First-principles data

compound & symmetry & system & theory & remark & result & measured \\
\hline
S4TeZr & C2/m & - & LDA & doubtful & electron effective mass 0.26 mₑ & - \\
R-phase bismuth iron oxide & - & -1% uniaxial strain parallel to [0001] & MACE-MPA-0 (machine-learned potential) & - & V/N 13.0 Å3/atom & unstrained BiFeO3 (R3c): volume = 12.36 Å³/atom (296 K, diffraction) \\
B4TaV & Immm & - & PBEsol & - & bulk modulus B 306 GPa & - \\
Cd2STe3Zn2 & P3m1 & - & HLE16 & doubtful & average high-frequency dielectric constant 5.831; mean long-wavelength refractive index 2.415 & - \\
AlAs2Ga2P & P3m1 & (0001) in-plane biaxial strain of +0.75% & HSE06 & - & calculated electronic band gap 1.94 eV & - \\
DyVO4 & I41/amd & - & r²SCAN & - & V/N 13.4 Å3/atom & volume = 13.34 Å³/atom (diffraction) \\
TiS2 (titanium disulphide) & P6_3mc & (0001) in-plane biaxial strain of +0.8% & rVV10 & without LO-TO splitting & ω_max(Γ) 362 cm^-1 & - \\
AlAsInP & Pmm2 & - & PBEsol & - & lowest ω_opt(Γ) (< 0 if imaginary) 76.16 cm^-1; mean phonon thermal conductivity κph at a temperature of 300 K 24.37 W/(m K); lattice thermal conductivity (κxx + κyy + κzz)/3 at 300 K with one isotope per element 24.43 W/(m K) & - \\
Ir3Rh & Pm-3m & - & HSE12s & - & calculated electronic band gap 0.00 eV & - \\
Ta3Mo2 & I4/mmm & - & r²SCAN & - & a-axis lattice constant 3.231 angstrom; length of lattice vector c 16.19 angstrom; density 14.44 g/cc; mean nearest-neighbour distance 2.766 angstrom & - \\
GaOSr3 & Pm-3m & - & PET-OMAD-S (machine-learned potential) & - & lowest ω_opt(Γ) (< 0 if imaginary) 72.82 cm^-1 & - \\
Al2Bi3In3P2 & R3m & with the lattice vectors of In3Al2P2Sb3 & r²SCAN & - & mean nearest-neighbour distance 2.613 angstrom; mean distance between the bismuth site and the 4 closest atoms 2.737 angstrom & - \\